Simulation summary

Au4H4SeS3 (Cm), biaxially strained by -0.8% in the (100) plane by rVV10 → lowest zone-center optical phonon frequency (negative if imaginary) 35.50 cm⁻¹
CuCl3 (C2/m), uniaxially strained by -3.6% along [001] by rVV10 → atomic volume 21.5 A^3/atom
In4Ga2P3As3 (P3m1), at 2 GPa by r2SCAN → lowest zone-center optical phonon frequency (negative if imaginary) 31.63 cm⁻¹
NaSrCaInBr6 (R3) by HSE06 → E_form -1.88 eV/atom
Zr3MoIr2 (Cmmm), at the lattice parameters of Ti3MoIr2 by HSE06 → calculated electronic band gap 0.00 eV
Tl4Au4Se2TeS (Imm2) by HSE06 → calculated lowest direct band-gap energy E_dir 1.060 eV
HfTaSi (P4/nmm) by optB88-vdW → DOS within ~0.2 eV of E_F 0.415 states/eV per atom
full-Heusler Co2FeAl, uniaxially strained by -1.5% along [111] by HSE06 → DOS within ~0.2 eV of E_F 0.286 states/eV per atom, spin polarization around the Fermi energy -1.83 %, maximum local spin moment 3.171 Bohr magnetons, E_strained − E_unstrained 2.507 meV per atom, applied uniaxial stress (σ > 0 for tension) -5.479 GPa; vs measured: CoFe0.5Al0.5 (Pm-3m): ordered moment 2.68 μB (film, 10 nm, for Fe, 300 K, XMCD sum rules)